Calculated properties

With HSE06@PBE, we obtain for ordered AlP<sub>0.5</sub>Sb<sub>0.5</sub> (R3m) a calculated energy gap of 0.9 eV.
With PW91, we obtain for a neutral Mg antisite on the La site (18-fold site) in Mg<sub>17</sub>La<sub>2</sub> (P6<sub>3</sub>/mmc) (supercell of 38 atoms) a density of states within about 0.4 eV of the Fermi energy of 0.442 states/eV per atom.
With PBEsol, we obtain for the (010) surface of GeSiO4 (P21/c) (8.6 Å film) an electron affinity (EA) of 5.4 eV.
Calculations on In<sub>2</sub>SiS (R3m) with LDA yield a formation enthalpy of -0.1 eV per atom.
Calculations on Br substituting for Te in NiAs-type chromium(II) telluride (x_Br = 5.56%) with r²SCAN yield a density of states within about 0.4 eV of the Fermi energy of 0.408 states/eV per atom, a near-E<sub>F</sub> spin polarization of 98.28 %, a cell spin magnetic moment of 73 Bohr magnetons and a largest single-site spin moment (m<sub>max</sub>) of 3.918 Bohr magnetons.
Calculations on ordered Ga<sub>0.5</sub>Al<sub>0.5</sub>As (Pmn2<sub>1</sub>) with GFN1-xTB (tight binding) yield a V/N of 23 Å^3/atom.
With PET-OMat-S (machine-learned potential), we obtain for a neutral Ca vacancy in Ca2NI (R-3m) (28-atom cell, from the pure elements) a formation energy E<sub>f</sub> of 4.8 eV.
Calculations on In2GaAl2As5 (Cm) with MACE-MPA-0 (machine-learned potential) yield an isotropic shear modulus μ (Hill approximation) of 26.83 GPa and a VRH Young's modulus of 70.49 GPa.
With HSE06@PBE, we obtain for a (110) slab of zinc blende gallium monophosphide (t<sub>film</sub> = 9.6 Å) an E<sub>vac</sub> − E<sub>VBM</sub> of 5.8 eV. In experiments on the (110) surface of GaP (F-43m), the ionisation energy is 6.01 eV ((110) face).
Calculations on In substituting for Si (site 3 of 4) in Si<sub>6</sub>C<sub>5</sub>Ge (Pmm2) (on 1 of 24 sublattice sites) with PBEsol yield an a-axis length of 3.141 Å, a b lattice parameter of 9.829 Å, a c-axis length of 4.600 Å, a ⟨d<sub>NN</sub>⟩ (dopant site, 4-fold coordination) of 2.164 Å and a change in cell volume per atom of 2.133 %.
With PBEsol, we obtain for a neutral vacant Fe site in MgFeF<sub>4</sub> (Cmmm) (supercell of 24 atoms) a calculated width of the largest electronic gap close to E<sub>F</sub> of 1.438 eV and a calculated E<sub>LUMO</sub> − E<sub>HOMO</sub> of 0.000 eV.
With PBE, we obtain for Zn2SSe (R3m) a V/N of 22 Å^3/atom.
With LAK, we obtain for sodium bismuth disulfide (R-3m) (remark: doubtful: it includes the strain energy of another functional's geometry) a formation enthalpy of -0.9 eV per atom.
Calculations on a (110) slab of Zr<sub>2</sub>CO (P4/mmm) (t<sub>film</sub> = 4.6 Å) with PBEsol yield a density of states within about 0.2 eV of the Fermi energy of 0.472 states/eV per atom.
With PBE, we obtain for Ti3Co3Ge2Si (P-62m) (remark: doubtful: it includes the strain energy of another functional's geometry) a formation enthalpy of -0.7 eV per atom.
With PBE+D3(BJ), we obtain for a (010) slab of Ga<sub>3</sub>PAsSb (Cm) (t<sub>film</sub> = 4.1 Å) a calculated energy gap of 1.4 eV.
With PBE0, we obtain for BiAsF<sub>10</sub> (P4/m) (remark: doubtful: it includes the strain energy of another functional's geometry) an energy of mixing ΔE<sub>mix</sub> (reference states: BiF<sub>5</sub> and AsF<sub>5</sub>, both in space group I4/m) of 36.84 meV per atom.
With PET-OMat-S (machine-learned potential), we obtain for a neutral Mo interstitial in W3MoS4Te4 (P3m1) (36-atom cell, from the pure elements) (remark: doubtful: it includes the strain energy of another functional's geometry) a formation energy E<sub>f</sub> of 2.0 eV.
Calculations on Hg<sub>4</sub>TeSO<sub>8</sub> (P2) with rev-vdW-DF2 yield an effective mass of electrons of 0.33 m_e.
With PBE+D3(BJ), we obtain for the (10-10) surface of wurtzite InAs (P63mc) (7.4 Å film) (remark: doubtful: it includes the strain energy of another functional's geometry) a γ<sub>surf</sub> of 0.6 J m⁻². In experiments on InAs (F-43m), the surface energy is 0.43 J/m² (single crystal, (110) face, indentation).
Calculations on a (110) slab of RhAl<sub>3</sub> (P4/mmm) (t<sub>film</sub> = 8.0 Å) with WC yield a γ<sub>surf</sub> of 1.7 J m⁻².
With r²SCAN, we obtain for a sheet of SnCuO2 (P4mm) (2 layers) (remark: doubtful) a density of states within about 0.2 eV of the Fermi energy of 0.243 states/eV per atom.
Calculations on a neutral H interstitial in Sc2GaAlO6 (Cm) (30-atom cell, from the pure elements) with LDA (remark: doubtful: it includes the strain energy of another functional's geometry) yield a formation energy E<sub>f</sub> of 1.0 eV.
With PET-OMAD-S (machine-learned potential), we obtain for ordered PtGe<sub>0.5</sub>Si<sub>0.5</sub> (P2<sub>1</sub>/c) a V/N of 16 Å^3/atom.